r²SCAN gives Ge7 Ni18 Si2 in P-6m2 a formation energy of -0.33 eV/atom.
LDA gives NbPt7B in P4/mcc a magnetic moment of 0.00 μB/atom.
r2SCAN+U gives Cu₂Ti₄O₉ (copper titanium oxide) in C2/m a volume of 13.5 Å³/atom.
HSE predicts that Al1 B1 Cu2 Li4 S10 Sn2 in P222₁ has a formation energy of -0.86 eV/atom.
r²SCAN predicts that P2 Pb1 S6 Sn1 in P2₁ has a volume of 23.8 Å³/atom.
r²SCAN predicts that the intermetallic RhBi₃ (110) surface in Im-3 has an adsorption energy of whole CH4 in r2SCAN of -0.11 eV.
HSE predicts that BiGa(BO3)2 in R-3 (remark: with spin-orbit coupling) has an energy above competing phases of 33 meV/atom.
SCAN predicts that LaDyAl₂O₆ (lanthanum dysprosium aluminum oxide) in Pmn2₁ (element: O) (remark: 4f moments left out) has a binding energy of the loosest O atom of 6.96 eV, a volume that the loosest O atom takes up of 1.2 Å³ and a change of the cell's net moment with one O atom removed of 0.00 μB.
r²SCAN gives lithium aluminate (LiAlO₂) in Fd-3m a volume of 7.9 Å³/atom. Measurements on LiAlO2 (P41212) find a volume of 10.43 Å³/atom (345 K, diffraction).
the study of doping limits (r2SCAN+rVV10, against HSE06's band edges) gives ordered InAs₀.₇₅P₀.₂₅ in P-43m a p-type doping limit above the valence-band top of -0.55 eV and a n-type doping limit below the conduction-band bottom of -1.12 eV.
r2SCAN+U predicts that CuMg₁₁Ni₁₂O₂₄ (copper magnesium nickel oxide) in C2/m has a magnetic moment of 0.00 μB/atom.
r2SCAN+rVV10 predicts that Mg3ZnIn8S16 in Pm has a binding energy of a hydrogen-like donor of 15.5 meV, an orbital radius of a hydrogen-like donor of 36.9 Å and a static permittivity that screens a point charge of 12.6.
r²SCAN predicts that PrSc₇Hf₈N₁₆ (praseodymium scandium hafnium nitride) in C2/m has a formation energy of -2.03 eV/atom.
r²SCAN predicts that GaAl₂C (gallium aluminum carbide) in P6₃/mmc has a bulk modulus of 115 GPa.
r²SCAN gives TmTi₃₁C₃₂ (thulium titanium carbide) in Cm (remark: 4f moments left out) a magnetic moment of 0.00 μB/atom.
r²SCAN predicts that Ca1 Hf6 Li18 Mg2 N24 Zr6 in P-3m1 has a volume of 10.4 Å³/atom.
r²SCAN predicts that Zr₃O (zirconium oxide) in R-3c has a formation energy of -1.52 eV/atom.
r²SCAN gives Na₂AuAs (sodium gold arsenide) in Cmcm a formation energy of -0.59 eV/atom.
r2SCAN+U gives Li2 Ni2 O12 S3 in C2/c a bulk modulus of 74 GPa.
r²SCAN predicts that the intermetallic ZrGa₂ (001) surface in Imma has a work function of 4.39 eV.
r2SCAN+rVV10 predicts that NaScTe₂ (sodium scandium telluride) in R-3m has a magnetic moment of 0.00 μB/atom.
r2SCANh gives AuTi₁₅O₃₂ (gold titanium oxide) in C2/m a formation energy of -3.11 eV/atom.
r2SCAN+rVV10 gives In1 Rb1 Sb1 Te1 in P-1 a magnetic moment of 0.00 μB/atom.
r²SCAN gives ThZr2CTe in Cmcm a density of 8.57 g/cm³, an energy above competing phases of 225 meV/atom, a cohesive energy of 6.16 eV/atom and a states at Fermi level of 0.49 per eV per atom.
r²SCAN gives NbV7O20 in P1 a magnetic moment of 0.00 μB/atom.
r2SCAN+rVV10 gives a (11-26) slab of aluminum sulfide (Al₂S₃) in R3m a surface energy of 0.69 J/m2.
r²SCAN gives intermetallic Ti₄Mo₅Al₂₃ in P4/mmm a density of 4.40 g/cm³, an energy above competing phases of 53 meV/atom, a cohesive energy of 4.40 eV/atom and a states at Fermi level of 0.20 per eV per atom.
B3LYP gives Ge12 O48 Sn11 Te1 in Cmmm a calculated band gap with spin-orbit coupling of 1.89 eV, a density of 6.44 g/cm³ and an energy above competing phases of 112 meV/atom.
r2SCANh predicts that Hf11MoN16 in P2 has a volume of 10.7 Å³/atom.
r²SCAN gives Ba5 F2 Hf2 O11 Sc2 in I4/mmm a density of 6.64 g/cm³, an energy above competing phases of 0 meV/atom and a cohesive energy of 6.56 eV/atom.
HSE predicts that As8 Bi22 La1 Mo1 Se24 in P1 has a calculated band gap of 0.71 eV.
r²SCAN predicts that a (10-1) slab of PdIrO₄ (palladium iridium oxide) in P2/m has a surface energy of 0.97 J/m2.